Compound  Space group  Case  Theory  Remark  Result  experiment
Be$_{2}$Cd$_{2}$Se$_{3}$Te  P3m1  -  PBEsol  doubtful  static dielectric constant 9.8  -
Ba$_{2}$CrSeO$_{6}$  Fm$\bar{3}$m  -  PBE+U  -  formation energy -2.24 eV per atom  -
zinc-blende GaSb  F-43m  -  r2SCAN  -  shear modulus (Hill average) 31.86 GPa; Young's modulus (Hill average) 79.32 GPa; elastic constant C11 83.11 GPa; elastic constant C12 36.19 GPa; elastic constant C44 39.10 GPa  shear modulus = 34.2 GPa (isotropic average of measured elastic constants), Young's modulus = 76 GPa (sphalerite), C11 = 88.3 GPa (zincblende, 300 K), C12 = 40.33 GPa (single crystal, 293 K, ultrasonic), C44 = 43.22 GPa (single crystal, 300 K)
Mn$_{2}$FeCuSb$_{2}$  R3m  -  LDA  -  density of states within about 0.2 eV of the Fermi level 0.459 states/eV per atom; spin polarisation near the Fermi level 98.63 %; largest spin moment on one atom 3.530 μB  -
willemite-II silicon nitride  -  -  PBEsol  without LO-TO splitting  highest zone-center phonon frequency 923 cm⁻¹  Si3N4 (P63/m): highest zone-centre phonon = 1047 cm⁻¹ (Raman)
TaNb$_{2}$VO$_{10}$  Amm2  +2% biaxial strain parallel to (100)  PET-OMat-S (machine-learned potential)  -  energy relative to the unstrained cell 8.779 meV/atom; mean in-plane stress, positive in tension 3.921 GPa  -
TmEu$_{2}$Ir$_{3}$Ga$_{8}$  Immm  -  PBE+U  4f levels left out  calculated gap between filled and empty bands at the mesh's k-points, which can be wider than the band gap (0 if under 0.1 eV) 0.00 eV  -
Y$_{3}$TiO$_{6}$  P$\bar{6}$2m  -  PBEsol  -  net magnetic moment 0.08 μB per atom  -
LiC  Immm  +1.5% biaxial strain parallel to (001)  PBEsol  -  lattice constant a 3.642 Å; lattice constant b 4.904 Å; lattice constant c 5.311 Å; density 1.327 g/cm³; mean distance to the nearest neighbour 1.740 Å; shortest distance from Li to its first shell of neighbours 2.220 Å  LiC (Immm): a = 3.652, b = 4.831, c = 5.434 Å (diffraction, on the paper's own axes); unstrained LiC (orthorhombic, Immm): density = 1.31 g/cm³ (X-ray)
B2 NiSi  Pm-3m  -  PET-OMat-S (machine-learned potential)  -  shear modulus (Hill average) 10.51 GPa; Young's modulus (Hill average) 30.90 GPa; energy relative to the P213 structure 119.8 meV/atom; Poisson's ratio (Hill average) 0.470  NiSi (Pnma): Young's modulus = 132 GPa (average for polycrystalline thin film)
antimony sulfide  Pnma  ε_[010] = +0.75%, uniaxial  LDA  -  calculated smallest direct gap 1.081 eV  unstrained Sb2S3 (Pnma): smallest direct gap = 1.72 eV (single crystal, direct, optical absorption)
SiSe2  P-3m1  -  rev-vdW-DF2  -  volume 21.6 Å³ per atom  SiSe2 (Ibam): volume = 28.28 Å³/atom (diffraction)
MnFeCo$_{2}$Ni$_{4}$  Pmm2  -  PBE  -  longest distance from Co to its first shell of neighbours 2.538 Å  -
Al4Se3S  P3m1  -  PBE+D3(BJ)  -  mean electron effective mass 0.48 electron masses  -
SbInNi$_{2}$O$_{6}$  R3  -  PBEsol  -  largest spin moment on one atom 1.379 μB  ordered moment = 1.89 μB (for Ni, at 1.7 K, by neutron diffraction, on a powder)
In$_{4}$O$_{4}$SeS  P$\bar{6}$m2  +1% biaxial strain parallel to (0001)  PBE0  -  calculated band gap 0.75 eV  -
Pb2NiZn7O10  P3m1  -  r2SCAN  -  net magnetic moment 0.10 μB per atom  -
La$_{2}$Au$_{2}$GeIn  P3m1  -  PET-OMat-S (machine-learned potential)  -  volume 25.3 Å³ per atom  -
W$_{3}$Mo$_{5}$N$_{8}$  Pmm2  Pmm2-ordered, unlike-pair fraction 31%  PET-OMat-S (machine-learned potential)  -  formation energy -0.45 eV per atom  -
CoTi2P2Cl2  Cm  -  r2SCAN  -  density of states within about 0.2 eV of the Fermi level 0.671 states/eV per atom  -
Ta3Ru3P2  Pm  -  PET-OMat-S (machine-learned potential)  doubtful: it relaxed to a cell whose proportions differ from the given one's by over 8%  formation energy -0.31 eV per atom  -
AlBN$_{2}$  C2/m  -  rev-vdW-DF2  -  calculated band gap 2.95 eV  -
TaVS5  I4mm  -  PBE  -  density of states within about 0.2 eV of the Fermi level 0.585 states/eV per atom  -
WMoS$_{2}$Se$_{2}$  -  atomically thin sheet, ε$_{biax}$ = +1.6% in plane  PBEsol  -  mean distance to the nearest neighbour 2.442 Å; height between the outermost atoms 3.328 Å; shortest distance from S to its first shell of neighbours 2.394 Å; longest distance from S to its first shell of neighbours 2.411 Å  -